First-principles data

## orthorhombic Cu2GeS3 (space group No. 44)
LDA results
cell volume per atom: 17.5 A^3/atom

## orthorhombic tridymite (SiO2) (space group No. 20), (001)-plane biaxial strain: -1%
Tersoff (force field) results
cell volume per atom: 15.5 A^3/atom
experimental value: unstrained SiO2 (C2221): volume 15.08 Å³/atom (diffraction)

## hexagonal β-CuCNS
r2SCAN results
cell volume per atom: 17.0 A^3/atom
experimental value: CuCNS (Pbca): volume 16.53 Å³/atom (diffraction)

## monoclinic Ti7MnGe4 (space group No. 12), (001)-plane biaxial strain: +0.8%
PET-OMAD-S (machine-learned potential) results
cell volume per atom: 15.3 A^3/atom

## orthorhombic ordered Mg0.75Zn0.25O (space group No. 65), (001)-plane biaxial strain: -1%
PBEsol results
cell volume per atom: 9.3 A^3/atom

## Ti4Fe (space group I4/m)
BEEF-vdW results
cell volume per atom: 15.4 A^3/atom

## cubic Ir2CuGa (space group No. 225)
MS0 results
cell volume per atom: 13.0 A^3/atom

## tetragonal YInAl2N4 (space group No. 82), (001)-plane biaxial strain: +1.5%
r2SCAN results
cell volume per atom: 13.3 A^3/atom

## monoclinic HfZrPtSe6 (space group No. 8)
rVV10 results
cell volume per atom: 24.7 A^3/atom

## tetragonal Ir3In2Al (space group No. 123)
r2SCAN results
cell volume per atom: 15.7 A^3/atom

## LaTiNi2 (space group Amm2)
r2SCAN results
cell volume per atom: 18.1 A^3/atom

## trigonal Zr3SSeTe4 (space group No. 156), (0001)-plane biaxial strain: -2%
r²SCAN+rVV10 results
cell volume per atom: 27.9 A^3/atom

## tetragonal Hf2Si (space group No. 140), -1% [110] uniaxial strain
PBEsol results
cell volume per atom: 18.1 A^3/atom

## monoclinic RhTeS2 (space group No. 12)
PBEsol results
cell volume per atom: 20.6 A^3/atom

## rhombohedral ordered Cd0.75Zn0.25Se0.25Te0.75 (space group No. 160), (10-10)-plane biaxial strain: -2.25%
HSE06 results
cell volume per atom: 31.3 A^3/atom

## trigonal ordered K0.5Na0.5CuSe (space group No. 164), (0001)-plane biaxial strain: -2%
r2SCAN results
cell volume per atom: 21.3 A^3/atom

## rhombohedral Lu2Rh3Ge (space group No. 166)
MACE-MPA-0 (machine-learned potential) results
cell volume per atom: 17.4 A^3/atom

## tetragonal Sr2As (space group No. 139)
r2SCAN results
cell volume per atom: 32.9 A^3/atom

## rhombohedral La2Zr3Zn2 (space group No. 160)
HISS results
cell volume per atom: 25.2 A^3/atom

## ScZrP (space group P4/nmm)
MACE-MPA-0 (machine-learned potential) results
cell volume per atom: 18.6 A^3/atom

## tetragonal ordered Zr0.5Ti0.5Ir3 (space group No. 123)
PBEsol results
cell volume per atom: 14.7 A^3/atom

## rhombohedral ordered SnTe0.5S1.5 (space group No. 166)
PBEsol results
cell volume per atom: 25.5 A^3/atom

## tetragonal InHCl (space group No. 139), under 6 GPa pressure
LDA results
cell volume per atom: 17.0 A^3/atom

## orthorhombic PbSiO4 (space group No. 17)
r2SCAN results
cell volume per atom: 17.7 A^3/atom

## HfIn3N4 (space group Pm-3m), +1.6% biaxial strain in the (110) plane
r2SCAN results
cell volume per atom: 13.0 A^3/atom

## orthorhombic Ca2PdNiZn (space group No. 44), under 10 GPa pressure
PBEsol results
cell volume per atom: 17.5 A^3/atom

## rhombohedral Bi3InS6 (space group No. 160), (0001)-plane biaxial strain: +4.5%
HSE06+D3(BJ) results
cell volume per atom: 24.8 A^3/atom

## cubic Mg2Si, under 6 GPa pressure
PBEsol results
cell volume per atom: 19.3 A^3/atom
experimental value: Mg2Si (Fm-3m) at ambient pressure: volume 21.22 Å³/atom (diffraction)

## monoclinic ordered Ta0.5Nb0.5As (space group No. 7)
rev-vdW-DF2 results
cell volume per atom: 17.5 A^3/atom

## tetragonal ordered In0.5Ga0.5As0.5P0.5 (space group No. 115), +0.75% [001] uniaxial strain
HISS results
cell volume per atom: 23.8 A^3/atom

## tetragonal Cs2TlVSe4 (space group No. 121)
r2SCAN results
cell volume per atom: 36.0 A^3/atom

## 2H-GaS, -0.75% [0001] uniaxial strain
r²SCAN+D3(BJ) results
cell volume per atom: 21.3 A^3/atom
experimental value: unstrained GaS (P63/mmc): volume 21.57 Å³/atom (diffraction)